Compound	Symmetry	System	experiment	Method	Ionization energy [eV]
Se2 Zr1	Pca21, no. 29	(1 0 0) facet, 13.3 Å thin film	Se2 Zr1 (P-3m1): ionisation energy 6.12 eV (single crystal, (001) face, photoemission)	HSE06@PBE	4.42
1T-HfS2	P-3m1	sheet, 4 layers	-	rev-vdW-DF2	6.58